Calculated properties

MACE-MPA-0 (machine-learned potential) gives Ge2 Sb2 Se1 Te4 (Cm, monoclinic) an enthalpy of formation of -0.11 eV/atom.

DFT (LDA) gives Al1 Ga2 In3 P6 (Cm, monoclinic) (+1.5% biaxial strain in the (001) plane) an average electron effective mass of 0.10 m_0.

PET-OMat-S (machine-learned potential) gives PtNiGe2 (Pmn21) an atomic volume of 15.5 A^3/atom.

SevenNet-l3i5 (machine-learned potential) predicts that ordered Ba₀.₅Ca₀.₅SnO₃ (Amm2, orthorhombic) has a frequency of the lowest Γ-point optical mode (negative values denote imaginary frequencies) of -93.56 cm^-1.

SevenNet-l3i5 (machine-learned potential) predicts that O6 Pb1 Sr1 Ti2 (P-6m2, hexagonal) has a frequency of the lowest Γ-point optical mode (negative values denote imaginary frequencies) of -174.2 cm^-1.

GLLB-SC predicts that wurtzite MgSe (P63mc) (+3.6% shear strain between [0001] and [11-20]) has a hole effective mass (harmonic mean over directions) of 0.677 m_0.

PET-MAD-S 1.6 (machine-learned potential) gives hcp Pb (P6₃/mmc, hexagonal) an atomic volume of 31.3 A^3/atom. Experimentally, Pb (P63/mmc) has a volume of 29.31 Å³/atom (diffraction).

DFT-PBE predicts that ErFe9Si4 (I4/mcm) has an atomic volume of 12.2 A^3/atom.

vdW-DF2 predicts that naquite (FeSi) (-4.5% uniaxial strain along [111]) (remark: without LO-TO splitting) has a highest-frequency Γ mode without LO–TO splitting of 480 cm^-1. In the lab, unstrained FeSi (cubic B20, P213) shows a highest zone-centre phonon of 436 cm⁻¹ (Raman scattering).

HSE06@PBE gives Mg1 S2 Se1 Zn2 (P3m1, trigonal) a calculated Eg of 2.66 eV.

DFT-PBE predicts that Co1 Ni6 Pd1 (P4/mmm, tetragonal) has a density ρ of 9.332 g/cm3, an average distance from each atom to its closest neighbor of 2.489 Å, a lattice constant a of 3.590 Å, a cell parameter along the c axis of 7.145 Å and an avg. NN distance at the Pd site (12 neighbors) of 2.575 Å.

MACE-MPA-0 (machine-learned potential) predicts that N2 Sc1 Y1 (P4/mmm, tetragonal) has a VRH shear modulus G of 142.6 GPa, a VRH Young's modulus of 339.8 GPa, an elastic modulus C11 of 374.9 GPa, an elastic modulus C12 of 79.06 GPa, an elastic modulus C13 of 94.11 GPa and an elastic modulus C33 of 368.5 GPa.

MEAM (force field) predicts that Al1 Co1 (R-3m, rhombohedral) (+1% biaxial strain in the (0001) plane) (remark: doubtful: it relaxed to a cell whose proportions differ from the given one's by over 8%) has a strain energy of 1.316 meV per atom and a mean biaxial stress (tension positive) of 1.653 GPa.

PET-OMat-S (machine-learned potential) gives Cu1 Si2 (I4/mcm, tetragonal) a frequency of the lowest Γ-point optical mode (negative values denote imaginary frequencies) of 39.33 cm^-1.

DFT (LDA) gives Zr2N2S (P63/mmc) (-3% uniaxial strain along [1-100]) an atomic volume of 13.8 A^3/atom. In the lab, unstrained Zr2N2S (P63/mmc) shows a volume of 14.47 Å³/atom (diffraction).

PBE+D3(BJ) predicts that ZnSn3O4 (I4mm) (remark: doubtful: the cell is unstable against strain in DFT) has an elastic modulus C11 of 162.9 GPa, an elastic modulus C12 of -0.06 GPa, an elastic modulus C13 of 9.74 GPa, an elastic modulus C33 of 35.45 GPa and an elastic modulus C44 of 4.49 GPa.